Computed values

DFT-PBE predicts that MnCo7 (space group Pmm2) (remark: doubtful) has a volumetric mass density of 9.011 g/cm³, a mean distance to the closest neighbouring atom of 2.456 Å, a lattice parameter along the a axis of 2.489 Å, a b-axis lattice constant of 3.996 Å, a unit cell dimension c of 8.663 Å and a ⟨d⟩ from the Mn site to its 12 NNs of 2.482 Å.
PET-MAD-S 1.6 (machine-learned potential) predicts that tetragonal tungstic oxide (space group P4/nmm) (biaxially strained by +1.6% in the (001) plane, cell otherwise fixed) has a lowest zone-center optical phonon frequency (negative if imaginary) of -202.4 1/cm.
DFT (r2SCAN) gives hcp Ru (space group P63/mmc) (-0.75% biaxial strain in the (10-10) plane) a calculated band-gap energy of 0.00 eV. Experimentally, unstrained Ru (P63/mmc) has a band gap of 0 eV (a metal, no gap).
DFT-PBEsol gives CoAs2 (cobalt diarsenide) (space group P21/c) a minimum distance from Co to any other atom of 2.293 Å.
DFT-PBEsol predicts that TiMoN2 (space group P-6m2) has a Debye temperature Θ_D from the average sound velocity of 858.1 K.
WC predicts that RbCdBr3 (space group P63/mmc) (remark: doubtful: it includes the strain energy of another functional's geometry) has a ΔE (vs. Pm-3m phase) of -27.16 meV per atom.
DFT (r2SCAN) predicts that ZnGeAl (space group P4mm) has a mean density of states in a window of roughly ±0.2 eV centred on E_F of 0.373 states/eV per atom and an average Fermi velocity of 11.29 10⁵ m/s.
DFT-PBEsol gives CuRuRhNi (space group F-43m) an average Fermi velocity of 1.824 10⁵ m/s.